First-principles data

compound; space group; system; method; cell volume per atom [Å³ per atom]; lab value
TaWMo2N2; P21/m; -1.5% uniaxial strain along [100]; SevenNet-0 (machine-learned potential); 12.3; -
RuCo; Pm; (001) in-plane biaxial strain of -0.75%; SevenNet-l3i5 (machine-learned potential); 12.3; -
Mn5Si3; P63/mcm; (0001) in-plane biaxial strain of +1.5%; PBEsol; 11.1; unstrained Mn5Si3 (P63/mcm): volume 12.38 Å³/atom (diffraction)
ZrTiSi4; Amm2; -; PET-OMAD-S (machine-learned potential); 15.1; -
HfNbMo2; P2/m; -; PET-MAD-S 1.6 (machine-learned potential); 17.5; -
CuSnO2; P4/nmm; -; r2SCAN+D3(BJ); 14.1; -
Th2CoN3; Immm; -; LDA; 13.4; -
Ta3TiC4; Pmmm; -1.5% axial strain in the [010] direction; PET-MAD-S 1.6 (machine-learned potential); 10.7; -
Ga5N2P3; Imm2; at 3 gigapascals; PET-OMat-S (machine-learned potential); 16.3; -
HfSi3C4; P3m1; at 20 gigapascals; GFN1-xTB (tight binding); 11.4; -
AlB3As4; P-43m; -1.5% biaxial strain in the (001) plane; GFN1-xTB (tight binding); 14.9; -
MnFe6Co; P4/mmm; (001) in-plane biaxial strain of -0.5%; PBE; 11.3; -
zinc pyroarsenate (Zn2As2O7); C2/m; (010) in-plane biaxial strain of +2%; r2SCAN; 12.1; unstrained Zn2As2O7 (C2/c): volume 12.13 Å³/atom (240 K, diffraction)
MgCdSn2O4; P4mm; -; r2SCAN+rVV10; 14.9; -
NiIn2O4; I4/mmm; -; r2SCAN; 11.5; -
CoZn5O6; P3m1; -; PBE; 12.3; -